VSe (space group P63mc) / SCAN / net spin moment 1.50 μB per atom
GdRu2 (space group #227), under biaxial strain of +1.2% in the (001) plane / WC / net spin moment 2.24 μB per atom [observed: unstrained GdRu2 (phase not stated): saturation moment per atom = 2.12 μB]
Cr4AlPbC2 (space group #187) / DFT (PBE) / net spin moment 0.31 μB per atom
Fe3Co2Ni (space group #123) / PW91 / net spin moment 2.08 μB per atom
Cr2Co5Ge5 (space group #63) / DFT (PBE) / net spin moment 0.08 μB per atom
CoMn (space group #12) / DFT (PBE) / net spin moment 1.85 μB per atom
PbTi2ZrO6 (space group #155) / DFT (PBE) / net spin moment 0.19 μB per atom
L12-ordered CoPd3 / TPSS / net spin moment 0.79 μB per atom [observed: CoPd3 (alloy, Fm-3m): saturation moment per atom = 0.85 μB (magnetic induction)]
NaFeF3 (space group Cmcm), spins ferromagnetic / PW91 / net spin moment 0.80 μB per atom
MnFe2CoNi8 (space group #123) / DFT (PBE) / net spin moment 1.31 μB per atom
ordered Ni3Ga0.5Al0.5 (space group #123), biaxially strained by +3% in the (001) plane, cell otherwise fixed / DFT (PBEsol) / net spin moment 0.18 μB per atom
Cd2Fe2Ta2O9 (space group #165) / DFT (r2SCAN) / net spin moment 0.53 μB per atom
MnMoGe2 (space group #4) / WC / net spin moment 0.61 μB per atom
B2 ErZn / DFT (PBE) / net spin moment 1.19 μB per atom
MnB2 (space group P6/mmm), +1.6% biaxial strain in the (0001) plane / DFT (LDA) / net spin moment 0.00 μB per atom [observed: unstrained MnB2 (AlB2 type, P6/mmm): saturation moment per atom = 0.0633 μB]
NiAu (space group #12), under biaxial strain of -3% in the (100) plane / DFT (PBE) / net spin moment 0.24 μB per atom